Simulation summary

compound & symmetry & case & functional & remark & result & lab value \\
\hline
Ti4S6SeTe & P3m1 & - & r²SCAN+rVV10 & - & formation energy -1.46 eV per atom & - \\
CsTaF3 & P6_3/mmc & - & PBEsol & - & calculated energy gap 0.00 eV & - \\
CoPdS2 & P-6m2 & - & r2SCAN & - & cell volume per atom 15.4 Å³ per atom & - \\
MgCd3S3Te & P3m1 & - & r2SCAN & - & cell volume per atom 27.0 Å³ per atom & - \\
Cu2Se & P-3m1 & - & LDA (VWN) & - & calculated energy gap 0.00 eV & Cu2Se (phase not stated): band gap 1.2 eV \\
KYbS2 & P6_3/mmc & - & HSE06 & - & cell volume per atom 24.9 Å³ per atom & KYbS2 (R-3m): volume 24.70 Å³/atom (301 K, diffraction) \\
SrPd2AsP3 & Imm2 & -1.6% biaxial strain in the (010) plane & mBEEF & - & cell volume per atom 19.6 Å³ per atom & - \\
KAg2AsCl6 & R-3 & - & PET-MAD-S 1.6 (machine-learned potential) & - & formation energy -1.01 eV per atom & - \\
Y2Ru3RhB4C2 & C222 & - & MACE-MPA-0 (machine-learned potential) & without LO-TO splitting & ω_max(Γ) 1207 cm⁻¹ & - \\
Mo2SSeTe2 & P3m1 & - & r²SCAN+rVV10 & - & calculated energy gap 0.00 eV & - \\
Ba2SrTi3O9 & Amm2 & -4.5% equibiaxial strain in (010) & PBEsol & - & calculated energy gap 1.92 eV & - \\
CsNdO2 & R-3m & - & SevenNet-l3i5 (machine-learned potential) & - & cell volume per atom 20.7 Å³ per atom & CsNdO2 (P63/mmc): volume 20.03 Å³/atom (diffraction) \\
SrFeCr2O8 & P-3m1 & - & PBEsol+SOC & - & electronic density of states near the Fermi level (within about 0.4 eV) 0.265 states/eV per atom; largest single-site spin moment (m_max) 3.530 Bohr magnetons; max. abs. orbital moment on a single atom 0.069 Bohr magnetons & - \\
Pb5ZnS2Te4 & Cm & - & r2SCAN & - & ρ_calc 6.891 g/cc; average nearest-neighbor distance 2.782 angstrom; lattice parameter a 19.18 angstrom; lattice parameter b 4.391 angstrom; lattice constant c 10.59 angstrom; conventional unit cell angle β 115.0 ° & - \\
Pb4GeTe5 & I4 & - & r2SCAN & - & electron effective mass 0.29 mₑ & - \\
Bi4Se3 & C2/m & - & optPBE-vdW & - & cell volume per atom 32.9 Å³ per atom & Bi4Se3 (R-3m): volume 30.08 Å³/atom (diffraction) \\